Computed values

| Formula | Symmetry | System | observed | Theory | Remark | Result |
|---|---|---|---|---|---|---|
| Ni₉PtCoMn | P4mm | - | - | MACE-MPA-0 (machine-learned potential) | - | E_form -0.05 eV per atom |
| YGa2AlN4 | Pm | -1.6% biaxial strain in the (001) plane | - | PET-OMAD-S (machine-learned potential) | - | mean atomic volume 12.3 Å³/atom |
| V₂ZrN₃ | I4/mmm | - | - | PBE | - | mass density 6.421 g/cm^3; average nearest-neighbor distance 2.025 Å; lattice parameter a 3.058 Å; c-axis lattice parameter 13.01 Å; mean V-site bond distance (CN = 6) 2.160 Å |
| Ag | Fm-3m | - | shear modulus 30.3 GPa (293 K, isotropic aggregate), Young's modulus 78 GPa (approximate), C11 124 GPa (single crystal, 300 K), C12 93.4 GPa (fcc, 298 K), C44 46.1 GPa, Poisson's ratio 0.367 (fcc) | EAM (force field) | - | G_VRH 29.82 GPa; modulus of elasticity (Hill average) 81.67 GPa; single-crystal elastic constant C11 124.7 GPa; single-crystal elastic constant C12 93.76 GPa; single-crystal elastic constant C44 46.22 GPa; Voigt-Reuss-Hill Poisson ratio ν_VRH 0.369 |
| Cu₂AgNi | P2₁/m | -3% biaxial strain parallel to (010), zero out-of-plane strain | - | PBEsol | - | average nearest-neighbor distance 2.450 Å; min. Ag–1NN distance 2.565 Å; longest Ag–neighbour distance in the first coordination sphere 2.639 Å |
| zinc blende mercury selenide | - | under biaxial strain of +4.5% in the (001) plane | unstrained HgSe (F-43m): highest zone-centre phonon 133 cm⁻¹ (90 K, Raman scattering) | MACE-MPA-0 (machine-learned potential) | without LO-TO splitting | highest Γ-point phonon frequency 104 cm-1 |
| Nb2AsP | Imm2 | +1% biaxial strain in the (001) plane | - | PBE | - | calculated bandgap 0.00 eV |
| SnGe₂Si₂ | Cm | - | - | r²SCAN | - | lattice parameter a 13.45 Å; lattice parameter b 4.064 Å; c-axis lattice parameter 9.971 Å; mass density 4.472 g/cm^3; average nearest-neighbor distance 2.430 Å; β angle of the conventional unit cell 119.3 degrees |
| TiO2 | P42/nmc | on the lattice of HfO2 | unstrained TiO2 (rutile, P42/mnm): highest zone-centre phonon 826 cm⁻¹ (B2g, highest Raman-active mode) | CHGNet 0.3.0 (machine-learned potential) | without LO-TO splitting | highest Γ-point phonon frequency 555 cm-1 |
| MoWTe₄ | P6̄m2 | - | - | WC | - | average electron effective mass 0.40 m_0 |
| c-boron nitride | - | - | static permittivity 7.1 (300 K, infrared reflectivity) | AM05 | - | static dielectric constant κ 6.9 |
| TiYSc2O6 | R32 | at 15 GPa | - | PBE | - | lattice parameter a 5.449 Å; c-axis lattice parameter 13.21 Å; mass density 4.731 g/cm^3; average nearest-neighbor distance 1.990 Å; min. Sc–1NN distance 2.011 Å; longest Sc–neighbour distance in the first coordination sphere 2.080 Å |
| LiCo₄PBi₂ | P4/mmm | - | - | MACE-MPA-0 (machine-learned potential) | - | mean atomic volume 19.5 Å³/atom |
| NaTaO₃ (sodium tantalate) | R3c | - | NaTaO3 (Pnma): volume 12.54 Å³/atom (diffraction) | LDA | doubtful | mean atomic volume 11.5 Å³/atom |
| PtZrGe₂ | Pmn2₁ | shear strain of +4.5% between the [010] and [100] directions | - | SCAN | - | DOS near EF (about ±0.2 eV) 0.390 states/eV per atom; strain energy 7.405 meV/atom; τ 2.998 GPa |
| Al₂TaSc | Pmn2₁ | under biaxial strain of -2% in the (001) plane | - | PBE | - | DOS near EF (about ±0.2 eV) 0.664 states/eV per atom |
| Mo₆Ti | Fmmm | - | - | SevenNet-l3i5 (machine-learned potential) | - | G_VRH 37.66 GPa; modulus of elasticity (Hill average) 107.3 GPa; Voigt-Reuss-Hill Poisson ratio ν_VRH 0.425; longitudinal acoustic velocity (polycrystalline average) 5.581 km/s; aggregate shear-wave velocity VS 2.015 km/s; Debye temperature from elastic constants 270.7 K |
| ZnSnO₃ (zinc metastannate) | R32 | under biaxial strain of +2% in the (0001) plane | - | rigid-ion Morse (force field) | - | strain energy 8.410 meV/atom; mean in-plane stress σ∥ (positive = tensile) 5.861 GPa |
| Mn₂CaAs₂ | P3̄m1 | - | - | rSCAN | - | largest local spin magnetic moment μ_spin 4.028 μB |
| Sn₅In | F222 | - | - | PET-OMat-S (machine-learned potential) | - | mean atomic volume 28.2 Å³/atom |
| ZrHfSr₂O₆ | Pmm2 | - | - | PBEsol | doubtful | directionally averaged hole effective mass (harmonic mean) 1.511 m_0 |
| Mn₄Se₃Te | - | sheet, uniaxial strain of +0.75% parallel to the shortest primitive vector | - | WC | doubtful | E_vac − EF 4.07 eV |
| cubic perovskite lanthanum aluminate | - | under biaxial strain of +2.4% in the (001) plane | unstrained LaAlO3 (R-3c): band gap 5.6 eV (single crystal, optical measurement) | HSE06@PBE | - | calculated direct gap Eg,dir 4.996 eV |
| wurtzite MgTe | P63mc | +2% uniaxial strain along [1-100] | - | r²SCAN+rVV10 | - | average electron effective mass 0.19 m_0 |
| Sn₄NbSc | F222 | - | - | PBEsol | - | longest Sc–neighbour distance in the first coordination sphere 3.191 Å |
| AlGa₄NP₄ | R3m | - | - | PBEsol0 | - | calculated direct gap Eg,dir 1.544 eV |
| AlGa₂InSe₄ | P3m1 | under biaxial strain of +2% in the (0001) plane | - | PBE+D4 | - | average electron effective mass 0.09 m_0 |
| Ti₃SiO₈ | C2/m | - | - | r²SCAN | doubtful | average electron effective mass 0.96 m_0 |
| Ni₂Pt₃MnFe₂ | Cmmm | - | - | LDA (VWN) | - | net spin moment 1.37 μ_B/atom |
| Ir₂GeSi₂ | I4/mmm | - | - | r²SCAN | - | DOS near EF (about ±0.2 eV) 0.351 states/eV per atom |
| PbZrO₃ (lead zirconate) | P4mm | - | PbZrO3 (Pbam): volume 14.25 Å³/atom (300 K, diffraction) | rev-vdW-DF2 | - | mean atomic volume 14.7 Å³/atom |
| CoNi3Si8 | Pmmm | +1% biaxial strain in the (001) plane | - | PBE | - | longest Co–neighbour distance in the first coordination sphere 2.349 Å; perpendicular strain ε⊥ along the (001) normal -0.752 % |